Calculations on CrMoO4 (Cmmm, No. 65) with GW (G0W0 from HSE06) yield a calculated energy gap of 1.10 eV. Calculations on Cs2(UO2)2(SeO4)3 (P-421m) with r²SCAN yield an average atomic basin volume of cesium from Bader analysis of 38.8 Å³, an average atomic basin volume of uranium from Bader analysis of 14.7 Å³, an average atomic basin volume of selenium from Bader analysis of 8.5 Å³ and an average atomic basin volume of oxygen from Bader analysis of 17.1 Å³. Calculations on FrRbAu4P2 (I-4m2, No. 119) with r2SCAN+rVV10 shifted to the HSE06 gap yield a calculated excess of the optical onset over the energy gap of 0.00 eV, an E_onset (direct absorption, α = 10/μm) of 1.91 eV, a coefficient of direct absorption for 589 nm light of 20 per μm and a η_max of an ideal 0.5 μm thick solar cell (direct transitions only) of 30.5 %. With r²SCAN, we obtain for Nd(HF)(BF4)2F (P2_1/m, No. 11) an energy separation between the two highest valence bands of 0.11 eV. Calculations on PdAu2Bi2Sb2 (C2/m, No. 12) with r2SCAN+rVV10 yield an E_form of -0.06 eV/atom. With r2SCAN+rVV10, we obtain for γ-In2S3 (P-3m1) a shear elastic modulus of 21.2 GPa, an elastic modulus of 54.2 GPa, a Poisson coefficient of 0.28, a crystallographic density Dx of 4.78 g/cc, a bulk modulus (K) of 33.3 GPa and a universal anisotropic index of 3.0. Measurements on it find a density of 4.75 g/cm³ (γ, layered, stabilised with As). Measurements on In2S3 (I41/amd) find a bulk modulus of 57 GPa (powder, 300 K, synchrotron X-ray diffraction in a diamond anvil cell). Calculations on Tl2Cu2PuTe4 (C2/m, No. 12) with r2SCAN+rVV10 yield a density of states at the Fermi level with spin-orbit coupling of 0.28 per eV per atom. With r²SCAN, we obtain for CaLa2GaO (P4/mmm, No. 123) a mean net atomic charge of Ca from Bader analysis of 1.25 e, a mean net atomic charge of La from Bader analysis of 1.16 e, a mean net atomic charge of Ga from Bader analysis of -2.07 e and a mean net atomic charge of O from Bader analysis of -1.50 e. Calculations on TiPd3Zn (C2/c, No. 15) with r²SCAN yield an EFG Vzz (Ti) of 1.20 ×10²¹ V/m², an EFG asymmetry parameter η at the Ti site of 0.97, an absolute value of eQV_zz/h at the titanium nucleus of 7.15 MHz, a highest-frequency Ti NQR line of 1.38 MHz, an EFG Vzz (Zn) of -2.32 ×10²¹ V/m² and an EFG asymmetry parameter η at the Zn site of 0.63. Calculations on the 119Sn Mössbauer spectrum of Ca2Zn4Ga3Sn (P-4m2) with r²SCAN yield a Sn IS vs. CaSnO3 or SnO2 of 1.99 mm/s, a tin quadrupole splitting Δ of 0.92 mm/s, an EFG Vzz (Sn) of -11.1 ×10²¹ V/m² and an EFG asymmetry parameter η at the Sn site of 0.00. Calculations on CaGa2O(BO3)2 (R32, No. 155) with r²SCAN yield a conduction-band effective mass of 0.57 m_0. With r2SCAN+rVV10, we obtain for Ba3Sb2 (P-3m1, No. 164) an energy above the convex hull of 23 meV atom⁻¹, a cohesive energy per atom of 3.73 eV/atom, a crystallographic density Dx of 4.95 g/cc and a SOC-corrected formation energy of -1.279 eV/atom. Experimentally, Ba3Sb2 (phase not stated) has a formation enthalpy of -733 kJ/mol.